Pt3CuAl2 (space group P3m1); MACE-MPA-0 (machine-learned potential); frequency of the lowest Γ-point optical mode (negative values denote imaginary frequencies) 40.68 cm-1
Lu2GeTe (space group I-42d); vdW-DF2 (remark: doubtful: it includes the strain energy of another functional's geometry); formation energy -0.65 eV atom⁻¹
PtZn8 (space group I4/mmm); WC; density of states within about 0.2 eV of the Fermi energy 0.252 states/eV per atom
Sr2InBi5 (space group I4/mmm), started as I4/mmm; PET-MAD-S 1.6 (machine-learned potential); average volume per atom 31.7 Å³/atom
MnAu2Ag6 (space group P-1), +2% uniaxial strain along [100]; HISS; density of states within about 0.2 eV of the Fermi energy 0.238 states/eV per atom; electron spin polarization in an energy window around EF -5.94 %; max. atomic spin moment ms 4.635 μ_B
Cr3Co13 (space group Amm2); PBEsol (remark: doubtful); formation energy 0.06 eV atom⁻¹
Mg2Sc2Li (space group I4/mmm); PBEsol; density of states within about 0.2 eV of the Fermi energy 1.026 states/eV per atom; GH 25.27 GPa; Young's modulus (Voigt–Reuss–Hill average) 63.52 GPa; elastic stiffness constant C11 63.98 GPa; elastic stiffness constant C12 28.00 GPa; elastic stiffness constant C13 38.19 GPa
In5N3P2 (space group R3m); MACE-MPA-0 (machine-learned potential); GH 34.57 GPa; Young's modulus (Voigt–Reuss–Hill average) 91.08 GPa; elastic stiffness constant C11 134.6 GPa; elastic stiffness constant C12 52.72 GPa; elastic stiffness constant C13 53.22 GPa; elastic stiffness constant C33 163.8 GPa
ilmenite-type MgGeO3 (space group R-3), -1% uniaxial strain along [0001]; r2SCAN; average volume per atom 9.6 Å³/atom [lab value: unstrained MgGeO3 (R-3): volume = 9.67 Å³/atom (diffraction)]
ordered InSbS1.5Te1.5 (space group P2/m); r²SCAN+D3(BJ); average volume per atom 27.4 Å³/atom
AgCuIn2 (space group P-6m2); PET-OMat-S (machine-learned potential); frequency of the lowest Γ-point optical mode (negative values denote imaginary frequencies) 44.77 cm-1
GaCoF6 (space group R-3); PBEsol; average volume per atom 11.8 Å³/atom